Computed values

compound, symmetry, system, experimental value, method, result
rhombohedral In3AlO6, "R3, rhombohedral", -, -, DFT-PBE, cell parameter a 5.392 Å; unit cell dimension c 14.26 Å
NbSiC2, P63mc, "Sc substituting for Nb, 1 in 8", -, DFT (LDA), cell parameter a 3.174 Å; unit cell dimension c 10.95 Å; mean dopant-site bond length (CN = 4) 2.127 Å; relative change in volume per atom 0.564 %
LiFe2ZnAs2, P4mm, "In substituting for Li, 1 in 4", -, DFT-PBE, cell parameter a 3.928 Å; unit cell dimension c 5.737 Å; mean dopant-site bond length (CN = 9) 2.771 Å; relative change in volume per atom 2.704 %
CaIn2, P63/mmc, "Sc substituting for Ca, 1 in 12", -, DFT-PBE, cell parameter a 4.962 Å; unit cell dimension c 7.714 Å; mean dopant-site bond length (CN = 14) 3.475 Å; relative change in volume per atom -1.195 %
monoclinic Ta3NbN4O4, "Cm, monoclinic", -, -, DFT-r2SCAN, cell parameter a 13.07 Å; cell length b 3.862 Å; unit cell dimension c 6.740 Å; lattice parameter β (conventional cell) 107.7 °
rhombohedral Bi3SbTe6, "R3m, rhombohedral", -, -, r2SCAN+rVV10, cell parameter a 4.363 Å; unit cell dimension c 62.62 Å
GeSi2N4, R3m, "C substituting for N (site 4 of 4), 1 in 16", -, DFT-r2SCAN, cell parameter a 5.581 Å; unit cell dimension c 13.84 Å; mean dopant-site bond length (CN = 4) 1.932 Å; relative change in volume per atom 1.133 %
orthorhombic SnSiO4, "Cmmm, orthorhombic", "substitutional Ga impurity at the Sn site, under +2% of biaxial strain in the (001) plane ({001} on the underlying tetragonal axes), 1 in 4", -, DFT-PBEsol, cell parameter a 6.400 Å; cell length b 6.564 Å; unit cell dimension c 2.873 Å; mean dopant-site bond length (CN = 6) 2.005 Å; relative change in volume per atom -1.611 %
orthorhombic ZnAg3, "Cmmm, orthorhombic", -, -, DFT-PBE, cell parameter a 5.765 Å; cell length b 8.092 Å; unit cell dimension c 2.936 Å
monoclinic zinc metastannate, "C2/m, monoclinic", -, -, DFT-PBE, cell parameter a 13.03 Å; cell length b 3.272 Å; unit cell dimension c 6.170 Å; mass density 6.044 g/cm^3; mean nearest-neighbour (NN) spacing 1.987 Å; lattice parameter β (conventional cell) 104.2 °
monoclinic Li2Au3Sn, "C2/m, monoclinic", -, -, DFT-PBE, cell parameter a 9.719 Å; cell length b 4.184 Å; unit cell dimension c 5.725 Å; mass density 11.22 g/cm^3; mean nearest-neighbour (NN) spacing 2.803 Å; lattice parameter β (conventional cell) 113.1 °
NiAs-type manganese(II) selenide, -, "substitutional Au impurity at the Mn site, 1 in 18", -, DFT-PBE, cell parameter a 3.806 Å; unit cell dimension c 6.169 Å; mean dopant-site bond length (CN = 6) 2.773 Å; relative change in volume per atom 0.866 %
rhombohedral Co3PdGeSi3, "R3, rhombohedral", -, -, DFT-PBEsol, cell parameter a 6.372 Å; unit cell dimension c 7.987 Å
indium(III) arsenide, -, "(110) film, about 9 Å thick", -, DFT-PBEsol, cell parameter a 4.307 Å; cell length b 6.092 Å; mean nearest-neighbour (NN) spacing 2.620 Å; thickness between the outermost atoms 7.025 Å
hexagonal WVO4, "P-6m2, hexagonal", -, -, PBE+D3(BJ), cell parameter a 2.787 Å; unit cell dimension c 9.815 Å
monoclinic hafnia, -, "substitutional Cu impurity at the Hf site, 1 in 8", -, DFT-PBE, cell parameter a 5.154 Å; cell length b 5.164 Å; unit cell dimension c 5.353 Å; mean dopant-site bond length (CN = 7) 2.168 Å; relative change in volume per atom -0.845 %
rhombohedral Mg5Pb, "R32, rhombohedral", -, -, DFT-PBEsol, cell parameter a 5.571 Å; unit cell dimension c 15.62 Å
trigonal InGa2SbAs2, "P3m1, trigonal", -, -, DFT (LDA), cell parameter a 4.178 Å; unit cell dimension c 10.25 Å; mass density 5.636 g/cm^3; mean nearest-neighbour (NN) spacing 2.508 Å; shortest interatomic distance d_min 2.421 Å
trigonal In3P2As, "P3m1, trigonal", -, -, DFT-PBEsol, cell parameter a 4.206 Å; unit cell dimension c 10.30 Å
BaS2, C2/c, "As substituting for S, 6.25% As", -, DFT-PBE, cell parameter a 9.360 Å; cell length b 4.802 Å; unit cell dimension c 9.119 Å; mean shortest interatomic distance from the doping site 2.256 Å; relative change in volume per atom 1.010 %
GeSi5, P3m1, "Al substituting for Ge (site 2 of 2), 1 in 6", -, DFT-PBE, cell parameter a 3.876 Å; unit cell dimension c 19.34 Å; mean dopant-site bond length (CN = 4) 2.434 Å; relative change in volume per atom 0.350 %
orthorhombic Co2Ni3CuAl6, "Pmm2, orthorhombic", -, -, DFT-PBEsol, cell parameter a 2.846 Å; cell length b 4.059 Å; unit cell dimension c 12.20 Å; mass density 6.118 g/cm^3; mean nearest-neighbour (NN) spacing 2.457 Å; avg. distance from Ni to its 8 NNs 2.483 Å
monoclinic Fe3PtPd4Ni4, "Pm, monoclinic", -, -, DFT-PBE, cell parameter a 5.371 Å; cell length b 3.689 Å; unit cell dimension c 8.439 Å; lattice parameter β (conventional cell) 108.3 °
YLuTa2O8, C2, -, -, DFT-r2SCAN, cell parameter a 6.963 Å; cell length b 10.91 Å; unit cell dimension c 5.051 Å
orthorhombic PbSnSSe, "Pmm2, orthorhombic", "substitutional Bi impurity at the Se site, 1 in 8", -, DFT-PBE, cell parameter a 4.277 Å; cell length b 6.005 Å; unit cell dimension c 4.484 Å; mean dopant-site bond length (CN = 6) 3.146 Å; relative change in volume per atom 1.882 %
2H epsilon-gallium(II) selenide, -, "substitutional As impurity at the Se site (site 2 of 2), under -0.75% of biaxial strain in the (0001) plane, 1 in 16", -, PBE+D3(BJ), cell parameter a 3.751 Å; unit cell dimension c 15.61 Å; mean dopant-site bond length (CN = 3) 2.412 Å; relative change in volume per atom -2.036 %
orthorhombic HfTiSi4, "F222, orthorhombic", "substitutional Mo impurity at the Hf site, 1 in 6", -, DFT-PBEsol, cell parameter a 4.853 Å; cell length b 8.329 Å; unit cell dimension c 8.650 Å; mean dopant-site bond length (CN = 10) 2.669 Å; relative change in volume per atom -1.635 %
C14 SrMg2, "P63/mmc, hexagonal", "substitutional Hf impurity at the Sr site, 1 in 12", -, DFT-PBEsol, cell parameter a 6.339 Å; unit cell dimension c 10.16 Å; mean dopant-site bond length (CN = 16) 3.613 Å; relative change in volume per atom -3.242 %
2H-vanadium disulfide, -, -, -, PBE+D3(BJ), cell parameter a 3.143 Å; unit cell dimension c 11.57 Å; mass density 3.859 g/cm^3; mean nearest-neighbour (NN) spacing 2.345 Å; mean interlayer distance 5.786 Å
tetragonal RhPb2, "I4/mcm, tetragonal", -, "a = 6.664, c = 5.865 Å (C16 type)", DFT-PBE, cell parameter a 6.802 Å; unit cell dimension c 5.921 Å; mass density 12.54 g/cm^3; mean nearest-neighbour (NN) spacing 2.939 Å; shortest interatomic distance d_min 2.939 Å
monoclinic niobium diarsenide, "C2/m, monoclinic", -, "a = 9.356, b = 3.383, c = 7.797 Å (powder X-ray diffraction, on the paper's own axes), density 7.41 g/cm³ (monoclinic)", DFT-PBE, cell parameter a 9.448 Å; cell length b 3.415 Å; unit cell dimension c 7.873 Å; mass density 7.290 g/cm^3; mean nearest-neighbour (NN) spacing 2.630 Å; lattice parameter β (conventional cell) 119.4 °
trigonal In4TeSe2S, "P3m1, trigonal", -, -, PBE+D3(BJ), cell parameter a 4.068 Å; unit cell dimension c 16.92 Å